First-principles data

Formula; Symmetry; Case; observed; Functional; Remark; Result
LiInSi2O6; C2/c; (001) surface, 7.6 Å film; -; HSE06; -; calculated lowest direct bandgap 3.341 eV
Cs2Pb2STe2; C2/m; (010) surface, 5.2 Å film; -; HSE06; -; calculated lowest direct bandgap 2.306 eV
BiScSb2Se6; Cm; isolated sheet, 2 layers; -; r²SCAN+D3(BJ); -; calculated lowest direct bandgap 0.794 eV
PbCs2F2Cl2; I4/mmm; (100)-oriented surface, 7.3 Å film; -; HSE06; -; calculated lowest direct bandgap 4.736 eV
Ba3Si2As4; C2/c; -; -; HISS+SOC; -; calculated lowest direct bandgap 1.628 eV
Ti2La2O7; C2/m; (110)-oriented surface, 17.3 Å film; bulk Ti2La2O7 (P21): optical gap 4.0 eV; r²SCAN+rVV10; -; calculated lowest direct bandgap 4.384 eV
MgBa2SeO6; Fm-3m; (110)-oriented surface, 8.4 Å film; -; SOGGA; -; calculated lowest direct bandgap 1.065 eV
Mo2SeTe3; C2/m; -; -; HSE06; -; "calculated lowest direct bandgap 1.418 eV; harmonic mean of the directional hole effective masses 1.691 m_0"
Pb5S2I6; C2/m; isolated sheet, 3 layers; bulk Pb5S2I6 (C2/m): optical gap 2.0 eV (single crystal, 298 K, approximate value, reflectance); HSE12s; -; "calculated lowest direct bandgap 2.481 eV; harmonic mean of the directional hole effective masses 1.019 m_0"
In2BP3; I-4m2; (100)-oriented surface, 3.7 Å film; -; PBEsol; -; calculated lowest direct bandgap 0.438 eV
Mg2GeSiN4; Pmn2_1; -; -; HSE06; -; calculated lowest direct bandgap 3.998 eV
BiBa2; I4/mmm; (100)-oriented surface, 5.2 Å film; -; WC; doubtful: the gap is so narrow that the bands may be crossed or inverted; calculated lowest direct bandgap 0.144 eV
RhKSe2; R3m; (11-20)-oriented surface, 9.6 Å film; -; WC; doubtful: the gap is so narrow that the bands may be crossed or inverted; calculated lowest direct bandgap 0.173 eV
ZnHg4CdS6; Cm; -; -; r2SCAN; -; calculated lowest direct bandgap 0.420 eV
CdCu2SiS3Se; Cm; -; -; HISS; -; "calculated lowest direct bandgap 2.633 eV; harmonic mean of the directional hole effective masses 0.521 m_0"
Bi4SeTe5; C2/m; -; -; HSE06; doubtful: the gap is so narrow that the bands may be crossed or inverted; calculated lowest direct bandgap 0.372 eV
WSrO4; -; (010) thin film, about 12 Å thick (on the ordered crystal's own axes), with S for the outermost O; -; HISS; -; calculated lowest direct bandgap 3.285 eV
GeO2; C2/m; (001)-oriented surface, 19.6 Å film; bulk GeO2 (rutile, P42/mnm): band gap 4.68 eV (10 K, optical absorption); HSE06; -; calculated lowest direct bandgap 4.567 eV
Rb2Au2SeTe; Amm2; (010) surface, 10.5 Å film; -; HSE06; doubtful: the cells may differ in a second way, such as a distortion that only some of them made, so their differences needn't come from the stated change; calculated lowest direct bandgap 2.459 eV
ZrTi2Se6; C2/m; sheet, 1 layer; -; r²SCAN+D3(BJ); doubtful: the gap is so narrow that the bands may be crossed or inverted; calculated lowest direct bandgap 0.189 eV
NaTaBr6; C2/m; -; -; r²SCAN+D3(BJ); -; calculated lowest direct bandgap 2.259 eV
PbHgO3; R-3; (11-20)-oriented surface, 5.8 Å film; -; LDA; -; calculated lowest direct bandgap 0.719 eV
Zr4S5SeTe2; Pm; -; -; OFR2; doubtful: the gap is so narrow that the bands may be crossed or inverted; calculated lowest direct bandgap 0.271 eV
Sn2PbSe2Te; P3m1; (11-20)-oriented surface, 4.3 Å film; -; HISS+SOC; -; calculated lowest direct bandgap 1.818 eV
TlOsO3; R-3; (10-11)-oriented surface, 9.0 Å film; -; HSE06; -; calculated lowest direct bandgap 0.732 eV
PtSn2S6; C2/m; isolated sheet, 2 layers; -; GAM; -; calculated lowest direct bandgap 1.943 eV
Zn2Ba2O2SeTe; P3m1; (11-20)-oriented surface, 4.2 Å film; -; HISS+SOC; -; calculated lowest direct bandgap 3.671 eV
Mn2MgO8; P-3m1; isolated sheet, 1 layer; -; HSEsol; -; "calculated lowest direct bandgap 3.073 eV; harmonic mean of the directional hole effective masses 1.837 m_0"
Bi4S3Se3; Pmc2_1; (010)-oriented surface, 11.5 Å film; -; HSEsol; -; calculated lowest direct bandgap 2.074 eV
CaBaLi2P2; P-3m1; -; -; HSE06; -; "calculated lowest direct bandgap 1.724 eV; harmonic mean of the directional hole effective masses 0.268 m_0"
AuAsO4; I-4; (100)-oriented surface, 9.0 Å film; -; HSE06; -; calculated lowest direct bandgap 3.396 eV
Tl2PbI4; C2/m; -; -; LDA; -; calculated lowest direct bandgap 1.950 eV